Calculated properties

compound & space group & system & theory & V/N [Å3/atom] & measured \\
\hline
rock-salt TaC & Fm-3m & +1.6% biaxial strain in the (110) plane & HSE03+SOC & 11.3 & unstrained TaC (Fm-3m): volume 11.04 Å³/atom (diffraction) \\
cupric sulfide & #186 & +2.4% (0001) biaxial strain & r2SCAN meta-GGA & 17.6 & unstrained CuS (P63/mmc): volume 17.04 Å³/atom (diffraction) \\
ordered Mg0.5Cd0.25Zn0.25O & #8 & - & r2SCAN meta-GGA & 12.8 & - \\
Al2GeMgN4 & #121 & - & DFT (PBEsol) & 11.1 & - \\